First-principles data

formula, space group, system, experiment, theory, result
TaGe, F-43m, -, -, PW91, DOS near EF (about ±0.2 eV) 0.845 states/eV per atom; average vF 3.733 10⁵ m/s
Cu3PS4, Pc, -, Cu3PS4 (Pmn21): volume 17.52 Å³/atom (diffraction), PBEsol, atomic volume 17 Å^3/atom
NbFeCaSrO₆, "F-43m, No. 216", at 10 GPa, -, PBE, atomic volume 11 Å^3/atom
AlCr₄S₈, "F-43m, No. 216", -, -, PET-OMat-S (machine-learned potential), longitudinal sound velocity vl (polycrystalline) 6.126 km/s; shear sound speed (polycrystalline) 3.675 km/s; Debye temperature from elastic constants 478.5 K